| Crystal | Symmetry | Case | Method | Remark | Result | experimental value |
|---|---|---|---|---|---|---|
| NiMgZn5 | P4/mmm | - | MACE-MPA-0 (machine-learned potential) | - | shear modulus (Hill average) 14.24 GPa; Young's modulus (Hill average) 39.59 GPa; elastic constant C11 89.68 GPa; elastic constant C12 46.03 GPa; elastic constant C13 54.93 GPa; elastic constant C33 60.16 GPa | - |
| K4AuICl2 | P2/m | - | SOGGA | doubtful: it includes the strain energy of another functional's geometry | formation energy -1.32 eV/atom | - |
| FePt2Cu | P4/mmm | - | DFT-PBEsol | - | lowest optical phonon at the zone centre (negative if imaginary) 83.35 cm⁻¹ | - |
| SbNS2Cl6 | Immm | - | PBEsol+D3 | without LO-TO splitting | highest zone-center phonon frequency 1516 cm-1 | - |
| In2AlP2As | P3m1 | - | DFT-r2SCAN | - | calculated smallest direct gap 1.457 eV | - |
| Ca3Mg2Cu2As4 | P-3m1 | - | TASK | - | mean electron effective mass 0.44 m_e | - |
| Na2PbCdCl6 | R3 | +1.5% uniaxial strain along [1-100] | DFT-r2SCAN | - | static dielectric constant 10.1 | - |
| BaAgGa6 | P4/mmm | - | HISS+SOC | - | calculated band gap 0.00 eV | - |
| MgHg3Zn2S2Se4 | P1 | - | DFT-r2SCAN | - | volume 25.3 Å³/atom | - |
| tetragonal yttrium oxide fluoride | P4/nmm | - | DFT (LDA) | - | volume 12.7 Å³/atom | YOF (R-3m): volume = 13.10 Å³/atom (diffraction) |
| Mg2LiInSe4 | Cm | - | DFT-r2SCAN | - | static dielectric constant 7.9 | - |
| ordered Rb0.5Cs0.5InSe2 | P-6m2 | - | DFT-r2SCAN | - | hole mass (harmonic mean over directions) 0.821 m_e | - |